In₃GeO₆(123̄2) slab (R3̄, No. 148) by r2SCAN -> specific surface energy 0.7 J/m²
magnesium cobalt silicide MgCo₇Si₁₆ (Fm3̄m, No. 225) by r2SCAN -> B0 168 GPa
zirconium gallium nitride Zr₃GaN (Cmcm, No. 63), (0 1 1) surface by r2SCAN -> specific surface energy 1.9 J/m²
yttrium copper silicide Y₂Cu₃Si (P2₁/m, No. 11) by r2SCAN -> cell volume per atom 18 Å3/atom
silver zinc indium sulfide Ag₂ZnIn₂S₅ (Cm, No. 8) by r2SCAN -> net spin moment 0.0 Bohr magnetons per atom
Hf3Cu4Si2 (P-62m) by PBEsol -> cell volume per atom 15 Å3/atom
Pb₄(CO₃)Br₆·H₂O (P2₁/m, No. 11) by HSE06 -> calculated smallest valence-to-conduction band separation at the same k-point 3.98 eV
Bi31MnO32Se16 (P4mm), (001) surface by r2SCAN -> specific surface energy 0.5 J/m²
half-Heusler lithium zinc arsenide (F4̄3m, No. 216) by HSE06 -> calculated Eg 1.6 eV; vs experiment: band gap = 1.51 eV
PbSb2O6-type SrSb2O6 (P-31m) by HSE06 -> calculated Eg 4.9 eV; vs experiment: band gap = 5.0 eV (powder, optical)
Bi₄TeSe₂ (R3̄m, No. 166) by r2SCAN+D4 -> ρ 8.25 g/cm^3, E_hull (compound itself excluded from the hull) 26 meV/atom, total density of states (TDOS) at EF 0.02 per eV per atom
GaMoO2 (P2/c) by r2SCAN -> cell volume per atom 12 Å3/atom